Computed values

Calculations on ordered Cd₀.₅Zn₀.₅Se (P3m1) with PBEsol yield an a-axis lattice constant of 4.129 angstrom, a c-axis lattice parameter of 6.838 angstrom, a mass density of 5.523 g cm⁻³, a mean nearest-neighbor separation of 2.493 angstrom, a shortest Se nearest-neighbour distance of 2.440 angstrom and a largest Se–ligand distance in the first coordination shell of 2.627 angstrom.
Calculations on Sr₂MnS₄ (I4/mmm) ((001) biaxial strain, ε_∥ = +3.6%, ε_⊥ = 0) with WC yield a density of states within about 0.2 eV of the Fermi energy of 0.536 states/eV per atom, a spin polarisation near the Fermi level of 23.31 % and a largest local spin magnetic moment μ_spin of 3.134 μ_B.
Calculations on CoNiSi (F4̄3m) with LDA (remark: doubtful) yield a D(E_F) of 1.384 states/eV per atom, a spin polarisation near the Fermi level of -47.27 % and a largest local spin magnetic moment μ_spin of 0.634 μ_B.
With PBEsol, we obtain for Fe₅Pt₂Ni₄Ag (Pmm2) (strained +1.5% in shear between [010] and [001]) a calculated bandgap energy of 0.0 eV.
Calculations on ordered Mg₀.₂₅Cd₀.₅Zn₀.₂₅Se (P1) with PBE+D3(BJ) yield a volume per atom of 27 Å³ per atom.
With rev-vdW-DF2, we obtain for PtCu₂Al₆ (I4/mmm) (at p = 3 GPa) a calculated bandgap energy of 0.0 eV.
With PBEsol, we obtain for LiAuAsCl (Pmmn) a calculated bandgap energy of 0.0 eV.
Calculations on MgCu₂S₂Se (P3m1) with PBE yield an E_f of -0.5 eV atom⁻¹.
Calculations on ordered TaGa₀.₅Al₀.₅ (Pmmm) with PBEsol yield an a-axis lattice constant of 2.809 angstrom, a b-axis lattice constant of 4.133 angstrom, a c-axis lattice parameter of 5.613 angstrom, a mass density of 11.69 g cm⁻³, a mean nearest-neighbor separation of 2.799 angstrom and a shortest Al nearest-neighbour distance of 2.806 angstrom.
Calculations on manganese monoxide (R3̄m) (ε_biax = -1.5% in the (0001) plane) with r²SCAN yield a net spin moment of 0.0 μB/atom.
Calculations on Mg₃CoF₈ (Cmmm) with PBE+U yield a largest local spin magnetic moment μ_spin of 2.749 μ_B.
With PBEsol, we obtain for ordered Ba₀.₅Sr₀.₅Hf₀.₅Ti₀.₅O₃ (P4₂/mmc) (remark: without LO-TO splitting) a highest Γ-point phonon frequency of 849 cm⁻¹.
Calculations on tin(IV) sulfide (Fd3̄m) with PBE yield a min. optical phonon freq. at Γ (imag. as negative) of 59.79 cm⁻¹.
With PBE+D3(BJ), we obtain for ordered In₀.₅Al₀.₅Se (Cm) (under uniaxial strain of +2% in the [100] direction, other dimensions fixed) a mean nearest-neighbor separation of 2.581 angstrom, a shortest In nearest-neighbour distance of 2.678 angstrom and a largest In–ligand distance in the first coordination shell of 2.801 angstrom.
Calculations on ordered InGa₀.₅Al₀.₅O₃ (R3) (uniaxial [11̄00] strain of -2.25%) with PBEsol (remark: doubtful) yield a hole conductivity effective mass (directional harmonic mean) of 1.572 m0.
With r²SCAN, we obtain for KCdVF₇ (Cmcm) a largest local spin magnetic moment μ_spin of 1.000 μ_B.
Calculations on cubic LaNiO₃ with r²SCAN yield a density of states within about 0.2 eV of the Fermi energy of 0.235 states/eV per atom.
With PBE, we obtain for rock-salt NaF (Fm-3m) a volume per atom of 13 Å³ per atom. Measurements on NaF (Fm-3m) find a volume of 12.49 Å³/atom (341 K, diffraction).
With LAK, we obtain for CoAl (P63/mmc) (on the lattice of CoCu) a density of states within about 0.2 eV of the Fermi energy of 0.983 states/eV per atom, an average v_F of 3.093 10⁵ m/s, a spin polarisation near the Fermi level of -68.28 % and a largest local spin magnetic moment μ_spin of 1.526 μ_B.
With MACE-MPA-0 (machine-learned potential), we obtain for rutile vanadium(IV) oxide (P4₂/mnm) (ε_biax = -1% in the (001) plane) (remark: doubtful: it relaxed to a cell whose proportions differ from the given one's by over 8%) a volume per atom of 10 Å³ per atom. Experiment gives unstrained VO2 (P42/mnm) a volume of 9.77 Å³/atom (diffraction).
With SevenNet-0 (machine-learned potential), we obtain for TaWMoP₃ (R3) a volume per atom of 15 Å³ per atom.
With LDA, we obtain for ordered Ga₀.₇₅Al₀.₂₅P (P3m1) (uniaxial [0001] strain of +1%) a hole conductivity effective mass (directional harmonic mean) of 0.275 m0, an E_strained − E_unstrained of 1.079 meV per atom and a uniaxial stress σ (positive in tension) of 1.727 GPa.
Calculations on Sc₃Co₂PtSn₃ (P6̄2m) with PBE yield a net spin moment of 0.0 μB/atom.
Calculations on PbCu2 (I4/mmm) with EAM (force field) (remark: without LO-TO splitting) yield a highest Γ-point phonon frequency of 179 cm⁻¹.